Crystal & Symmetry & Functional & Remark & Result & measured \\
\hline
ordered Hf$_{0.75}$Ti$_{0.25}$C & No. 221 & r2SCAN & - & electronic DOS in a window of about ±0.4 eV centered on the Fermi energy 0.132 states/eV per atom & - \\
TaHf$_{3}$C$_{4}$ & No. 221 & PBE & doubtful & electronic DOS in a window of about ±0.4 eV centered on the Fermi energy 0.197 states/eV per atom & - \\
Cr3Mo & Fm-3m & LAK & - & electronic DOS in a window of about ±0.4 eV centered on the Fermi energy 0.631 states/eV per atom; mixing energy relative to Cr and Mo in the Im$\bar{3}$m structure 69.29 meV atom⁻¹ & - \\
alpha-Ta & - & PBEsol & - & electronic DOS in a window of about ±0.4 eV centered on the Fermi energy 1.272 states/eV per atom; polarization-averaged intraband plasma energy 9.107 eV; bulk resistivity × MFP, directional mean 4.130 10⁻¹⁶ Ω m² & plasma energy = 7.2 eV (295 K, Drude fit) \\
B2 RuSc & No. 221 & PBE & - & electronic DOS in a window of about ±0.4 eV centered on the Fermi energy 0.832 states/eV per atom & - \\
MgPb3S4 & Pm-3m & LDA & - & electronic DOS in a window of about ±0.4 eV centered on the Fermi energy 0.035 states/eV per atom & - \\
rocksalt TiC & No. 225 & LDA & - & electronic DOS in a window of about ±0.4 eV centered on the Fermi energy 0.158 states/eV per atom & - \\
Ru4Ti3Al & Im-3m & r2SCAN & - & electronic DOS in a window of about ±0.4 eV centered on the Fermi energy 0.343 states/eV per atom; RuAl–RuTi mixing energy (Pm$\bar{3}$m endmembers as reference) -53.61 meV atom⁻¹ & - \\